rhombohedral Na1 O2 Sc1 (space group R-3m), under +4.5% of biaxial strain in the (0001) plane; GGA-PBE; calculated largest energy gap near the Fermi level: 4.015 eV; calculated ε(lowest unoccupied) − ε(highest occupied): 4.015 eV
monoclinic Al5 In1 (space group P2/m); GGA-PBEsol; density of states within about 0.4 eV of the Fermi energy: 0.383 states/eV per atom
LaCuOS (space group P4/nmm), As substituting for S, 12.5% As; r²SCAN; calculated largest energy gap near the Fermi level: 1.799 eV; calculated ε(lowest unoccupied) − ε(highest occupied): 0.000 eV [experiment: undoped LaCuOS (P4/nmm): band gap 3.1 eV]
orthorhombic Ge4 Ti1 V1 (110) surface (space group F222), 4.2 Å film; r²SCAN; density of states within about 0.2 eV of the Fermi energy: 0.424 states/eV per atom
tetragonal ordered Sc0.5Al0.5N (space group P4/mmm); GGA-PBE; atomic volume: 10.2 Å³/atom
monoclinic ordered PtSSe0.5Te0.5 (space group Pm), As substituting for Te, 1 in 4; PBE+D3(BJ); substitution energy E_sub: 0.07 eV
orthorhombic O3 Pd1 Sr2 (space group Immm), Au substituting for Pd, 1 in 5; AM05 (remark: doubtful: the moment doesn't fit the electron count, so bands are partly filled on this k-mesh); net spin magnetization integrated over the cell: 0.555 μ_B; largest local spin magnetic moment μ_spin: 0.129 μ_B
ordered HfTe0.25S1.75, 2D sheet; r²SCAN; ionization potential: 6.12 eV
rhombohedral Al1 As1 B1 Sb1 (11-20) surface (space group R3m), 5.8 Å film; r²SCAN; electron affinity: 4.22 eV
Fe3Ge (space group Pm-3m); GGA-PBEsol; magnetic moment: 1.56 μ_B/atom [experiment: saturation moment per atom 1.65 μB (cubic L1_2 (ε1), 0 K)]
hexagonal Cd2 Mg1 S3 (space group P63mc), In substituting for Cd (site 2 of 2), 1 in 12; PBE+D3(BJ) (remark: doubtful: the moment doesn't fit the electron count, so bands are partly filled on this k-mesh); net spin magnetization integrated over the cell: 0.778 μ_B; largest local spin magnetic moment μ_spin: 0.191 μ_B
orthorhombic ordered Si2.5Ge1.5C (100) surface (space group Imm2), 5.2 Å film; GGA-PBEsol; work function φ: 4.79 eV
rock-salt ScP (110) surface, 11.3 Å film; GGA-PBEsol; density of states within about 0.2 eV of the Fermi energy: 0.243 states/eV per atom
hexagonal Bi1 Li3 (space group P63/mmc); GGA-PBEsol; a: 4.763 Å; lattice parameter c: 8.463 Å
rhombohedral Al5 Ni2 (11-20) surface (space group R-3m), 4.3 Å film; GGA-PBE; work function φ: 4.41 eV
rhombohedral Pb1 S3 Sn1 (space group R3m), In substituting for Pb, under +0.8% of biaxial strain in the (0001) plane (on the ordered crystal's own axes), 25% In; rev-vdW-DF2; a: 3.858 Å; lattice parameter c: 27.67 Å; avg. dopant–NN distance (3 neighbors): 2.530 Å; relative variation of the volume per atom: -2.706 %
rhombohedral Al1 Ga1 O3 (11-20) surface (space group R3c), 9.9 Å film; GGA-PBE; calculated Eg^dir: 2.169 eV [experiment: Al1 Ga1 O3 (alloy, R-3c): band gap 6.45 eV (film, XPS energy-loss onset)]
cubic Ag2O, neutral H interstitial, 24-atom cell, O-rich; PBE+D4 (remark: doubtful: it includes the strain energy of another functional's geometry); ΔEf: -0.17 eV
hexagonal Au1 Sn1 Y1 (space group P63mc), neutral Au-site vacancy, 36-atom cell, from the pure elements; r²SCAN; ΔEf: 1.56 eV
L10 NiZn, neutral antisite Zn on the Ni sublattice, 32-atom cell; GGA-PBEsol; mean radial displacement of the defect's first coordination shell (positive outward): 0.026 Å; largest atomic shift in the host crystal: 0.059 Å
Al3PAsSb (space group P3m1); LDA (remark: doubtful: it includes the strain energy of another functional's geometry); enthalpy of formation: -0.37 eV per atom
CsKTe3 (space group Cmc21); PET-OMat-S (machine-learned potential); lowest Γ-point phonon frequency excluding acoustic modes (imaginary reported as negative): 23.45 cm-1
monoclinic Al3 La3 N2 O6 (space group Cm); HSEsol; calculated largest energy gap near the Fermi level: 3.590 eV; calculated ε(lowest unoccupied) − ε(highest occupied): 3.590 eV
rhombohedral Al1 O4 Sc1 Zn1 (11-20) surface (space group R3m), 6.4 Å film; r²SCAN; ionization potential: 6.30 eV